* Ag2MgHgF6 [R-3]: r2SCAN meta-GGA (remark: doubtful) hole eff. mass (directional harmonic avg.) 8.740 m₀
* Ca6ZrS8 [Fm-3m]: DFT (PBEsol) average volume per atom 23.3 Å3/atom
* Lu2HfO5 [C2/c]: WC (remark: doubtful: it includes the strain energy of another functional's geometry) heat of formation -3.66 eV per atom
* Ti2AgAl3 [Cmmm], -0.75% biaxial strain parallel to (010): AM05 N(E) within ~0.2 eV of EF 0.498 states/eV per atom
* magnesium carbodiimide (MgCN2) [R-3m], uniaxial [11-20] strain of -0.8%: HSE06 hybrid DFT c lattice constant 14.12 Å, crystallographic density Dx 2.465 g/cc, average nearest-neighbour interatomic distance 1.464 Å, distance from nitrogen to the closest atom in its first coordination shell 1.221 Å, longest N bond length in the first coordination shell 1.221 Å, average transverse strain 0.160 % [measured: unstrained MgCN2 (R-3m): a = 3.273, c = 14.128 Å (powder X-ray diffraction)]
* C49 zirconium disilicide, uniaxial [100] strain of +3%: HSE06 hybrid DFT calculated band gap 0.00 eV [measured: unstrained ZrSi2 (Cmcm): band gap = 0 eV (metallic, no gap)]
* NbWTiC3 [Amm2]: HSE06 hybrid DFT average volume per atom 10.8 Å3/atom
* Li4CuPBrCl [Imm2]: DFT (PBEsol) me* 0.55 m₀